NiSO4·H2O (space group C2/c); MS2; lattice constant a: 6.784 Å; lattice constant b: 7.673 Å; lattice constant c: 7.391 Å; cell angle β: 116.71 degrees [expt.: a = 6.829, b = 7.605, c = 7.463 Å (monoclinic kieserite type (alpha), single crystal, 293 K, C2/c setting, single-crystal XRD, on the paper's own axes)]
orthorhombic BeSiN2 (space group Pna21); revTPSS; isotropic shear modulus: 173 GPa; isotropic Young's modulus: 414 GPa; isotropic Poisson's ratio: 0.195; elastic constant C11: 496 GPa; elastic constant C12: 124 GPa; elastic constant C13: 79.6 GPa
Cu<sub>2</sub>RbS<sub>4</sub>V (space group #40); vdW-DF-cx; lattice constant a: 7.286 Å; lattice constant b: 18.074 Å; lattice constant c: 5.359 Å [expt.: a = 7.382, b = 18.187, c = 5.413 Å (293 K, diffraction, on the paper's own axes)]
alpha-sodium tetraborate (space group #2); MS2; theoretical least direct gap: 5.04 eV